First-principles data

Formula; Symmetry; System; Theory; Remark; Result; measured
(010)-oriented GeSiO4 surface; Cmmm, No. 65; 6.1 Å thick film; r2SCAN+D3(BJ); -; CBM depth below vacuum 4.96 eV; -
(100)-oriented sodium bismuth disulfide surface; Fdd2, No. 43; 9.9 Å thick film; HSE06@PBE; -; calculated direct band gap 1.498 eV; NaBiS2 (alloy, Fm-3m): band gap = 1.4 eV (nanostructure, optical absorption)
Pt2TeS3; -; ultrathin sheet; PBE; -; E_f -0.35 eV per atom; -
Ag; Fm-3m; Li substituting for Ag, 1 in 27; PBE; -; substitutional energy -0.64 eV; -
(110)-oriented V2CB surface; P4/mmm, No. 123; 4.2 Å thick film; CHGNet 0.3.0 (machine-learned potential); -; surface energy σ 1.56 J/m2; -
NiFe; C2/m; (100) surface, 4.1 Å film; PBE; -; "mean density of states in a window of roughly ±0.2 eV centred on E_F 1.167 states/eV per atom; spin polarisation near the Fermi level -70.32 %"; -
InGa3Sb4; P-43m, No. 215; -; PET-MAD-S 1.6 (machine-learned potential); -; K_0 46 GPa; -
SnSi2O6; C2, No. 5; vanadium-on-tin substitution, 1-in-4 replacement; PBEsol; doubtful; substitutional energy -2.21 eV; -